DFT results

MnO3Y (space group R-3c, rhombohedral) / PBE / highest spin magnetic moment among all atomic sites 3.278 Bohr magnetons [lab value: MnO3Y (hexagonal, P63cm): ordered moment = 2.9 μB (for Mn, 30 K, neutron powder diffraction)]
Co3Na3O8Te (space group C2/m, monoclinic) / r²SCAN / highest spin magnetic moment among all atomic sites 2.950 Bohr magnetons
TiMo2ReS8 (space group P3m1), on the lattice of ZrMo2ReS8 / LDA / highest spin magnetic moment among all atomic sites 0.001 Bohr magnetons
AlCr4CuS8 (space group F-43m, cubic), +1.5% biaxial strain in the (001) plane, other dimensions held / PBE / highest spin magnetic moment among all atomic sites 2.698 Bohr magnetons / total energy per atom referenced to zero strain 4.976 meV atom⁻¹ / average in-plane normal stress (+ tensile, − compressive) 2.912 GPa [lab value: unstrained AlCr4CuS8 (F-43m): ordered moment = 2.2 μB (for Cr, 2 K, powder neutron diffraction)]
Cl6CrRu, free-standing 2D crystal / PBE / highest spin magnetic moment among all atomic sites 2.777 Bohr magnetons
Cr2Fe2NiO8 (space group Cmce, orthorhombic) / PBE+U / highest spin magnetic moment among all atomic sites 4.260 Bohr magnetons
F5O7V6 (space group C2, monoclinic) / HSE06 / highest spin magnetic moment among all atomic sites 1.527 Bohr magnetons
SSe3V2, free-standing 2D crystal / PBEsol / highest spin magnetic moment among all atomic sites 0.822 Bohr magnetons
Cs2F5Ni (space group C2/m, monoclinic) / r²SCAN / highest spin magnetic moment among all atomic sites 2.160 Bohr magnetons
Ge2Mn2O7Rb2 (space group P-31m, trigonal) / r²SCAN / highest spin magnetic moment among all atomic sites 4.550 Bohr magnetons
CsMnI3 (space group P63/mmc), +1% biaxial strain in the (0001) plane / PBE / highest spin magnetic moment among all atomic sites 4.226 Bohr magnetons / total energy per atom referenced to zero strain 0.426 meV atom⁻¹ / average in-plane normal stress (+ tensile, − compressive) 0.210 GPa [lab value: unstrained CsMnI3 (P63/mmc): ordered moment = 3.7 μB (for Mn, at a low temperature, by neutron scattering)]
spinel Cr2O4Zn, +2.4% biaxial strain in the (001) plane / LDA+U (remark: not the ground state) / highest spin magnetic moment among all atomic sites 2.943 Bohr magnetons
O6Pb2TaTi (space group P4/mmm, tetragonal), +0.8% uniaxial strain along [110] / PBEsol (remark: doubtful) / highest spin magnetic moment among all atomic sites 0.001 Bohr magnetons
CeOTe (space group P3m1, trigonal) / HSE06 / highest spin magnetic moment among all atomic sites 0.302 Bohr magnetons
Co2FeMn3O8 (space group R-3m, rhombohedral) / r²SCAN / highest spin magnetic moment among all atomic sites 4.100 Bohr magnetons
spherocobaltite (CCoO3), spins ferromagnetic / PBE / highest spin magnetic moment among all atomic sites 2.624 Bohr magnetons